When the (001) facet of La3SbAs2 (P4/nmm) is calculated with r2SCAN+rVV10, the surface energy is 0.62 J/m².
When InO(OH) (Pmn21) is calculated with HSE06, the calculated band gap is 3.53 eV. In the lab, it shows an optical gap of 3.7 eV (at an unstated temperature, by diffuse reflectance, on a powder).
We ran r²SCAN on LaNiSi (P4/nmm) and found that its magnetic moment is 0.00 μB per atom.
When the (331) facet of cubic CaAuBi is calculated with r²SCAN, the surface energy is 0.77 J/m².